First-principles data

formula & symmetry & system & theory & mean atomic volume [Å³/atom] & measured \\
\hline
ordered Sn₀.₅Ge₀.₂₅Si₀.₂₅ & Pmm2, no. 25 & - & DFT (LDA) & 26 & - \\
ordered In₀.₃₇₅Ga₀.₆₂₅Te₀.₃₇₅Se₀.₆₂₅ & P3m1, no. 156 & - & PBE+D3(BJ) & 28 & - \\
ordered Zr₀.₅Ti₀.₅Si₂ & Pmmn, no. 59 & - & DFT (LDA) & 15 & - \\
ordered In₀.₂₅Ga₀.₇₅Se₀.₅S₀.₅ & P3m1, no. 156 & at 1.5 GPa & PBE+D3(BJ) & 23 & - \\
O₈Si₃Zr & P3m1, no. 156 & - & r2SCAN+rVV10 & 20 & - \\
As₂Cl₁₂Cs₄Mn & R-3m, no. 166 & -1.5% uniaxial strain along [1-100] & DFT-PBEsol & 28 & - \\
ordered CdSe₀.₇₅Te₀.₂₅ & P3m1, no. 156 & -3% uniaxial strain along [0001] & DFT-r2SCAN & 30 & - \\
AgBa₂Sb & Fm-3m, no. 225 & -1.5% biaxial strain in the (001) plane & SevenNet-l3i5 (machine-learned potential) & 37 & - \\
O₆Pb₂SnTi & Fm-3m, no. 225 & at 4.5 GPa & DFT-r2SCAN & 13 & - \\
NbN (niobium nitride) & P6₃mc, no. 186 & - & DFT-PBE & 13 & NbN (Fm-3m): volume = 10.52 Å³/atom (diffraction) \\
ordered Mg₀.₁₂₅Zn₀.₈₇₅O & Pm, no. 6 & -0.8% uniaxial strain along [010] & DFT-PBE & 12 & - \\
As₂TiW & Imm2, no. 44 & +0.5% biaxial strain in the (010) plane & DFT-PBEsol & 16 & - \\
PdSeTe & P2₁/c, no. 14 & -0.8% uniaxial strain along [001] & DFT-PBE & 23 & - \\
GeSi5C6 & P31m & - & DFT-PBE & 11 & - \\
CoRuGeSi & Pmn21 & - & DFT-PBEsol & 13 & - \\
CdHgIn2Al2O8 & Pm & - & DFT-PBE & 13 & - \\